At the WC level, Cs2SrMg2S4 (#12) shows a conduction-band effective mass of 0.28 mₑ.
According to LDA, VGa (Cmcm) (remark: without LO-TO splitting) has a top zone-centre optical mode of 319 cm⁻¹.
At the WC level, AlB2N3 (Imm2) (at 4 GPa) shows a calculated band gap of 3.00 eV.
At the HSE06 level, BiInO3 (#161) shows a calculated band gap of 4.37 eV.
At the HSE06 level, Ti3Cu4 (I4/mmm) (+1% uniaxial strain along [001]) shows a magnetization M of 0.09 μB per atom.
At the PBEsol level, MgZrIrIn (F-43m) (+1.5% uniaxial strain along [110]) (remark: doubtful) shows a mean clamped-ion dielectric constant of 20.51 and a mean long-wavelength refractive index of 4.529.
According to PET-MAD-S 1.6 (machine-learned potential), Sn5Ge4Si (Imm2) has a shear modulus (VRH average) of 26.12 GPa, a VRH-averaged elastic modulus E of 67.01 GPa, a Poisson's ratio (Voigt–Reuss–Hill average) of 0.283, a Vickers hardness H_V from an empirical formula of 3.944 GPa, a longitudinal wave speed c_L in a polycrystal of 4.030 km/s and a transverse elastic wave velocity in the polycrystal of 2.219 km/s.
At the HSE12+SOC level, LaRuCoAs2 (#119) shows a cell volume per atom of 17.9 Å^3/atom.
At the r2SCAN+SOC level, Ni2Ga2Sn (#164) shows a cell volume per atom of 15.2 Å^3/atom.
When unstrained ZnO (P63mc) is measured, the highest zone-centre phonon is 551.7 cm⁻¹ (single crystal, 10 K, inelastic neutron scattering). According to HISS, wurtzite ZnO (uniaxial ε_[1-100] = +1%, ε_⊥ = 0) (remark: without LO-TO splitting) has a top zone-centre optical mode of 568 cm⁻¹.
According to MACE-MPA-0 (machine-learned potential), HfSiCSn (P3m1) has a heat of formation of 0.47 eV atom⁻¹.
According to vdW-DF-C09, ordered Mg0.5Cd0.5Se (#115) has a lowest optical phonon frequency at Γ (imaginary shown as negative) of 37.14 cm⁻¹.